Simulation summary

Compound & Symmetry & Case & Theory & Largest atomic spin magnetic moment [μB] & measured \\
\hline
Cl2 Cu1 & - & two-dimensional (2D) nanosheet & WC & 0.057 & - \\
Ni1 O4 W1 & P2/c & ferromagnetic configuration & BLYP & 1.536 & Ni1 O4 W1 (P2/c): ordered moment 2.25 μB (single crystal, for Ni, single-crystal neutron diffraction) \\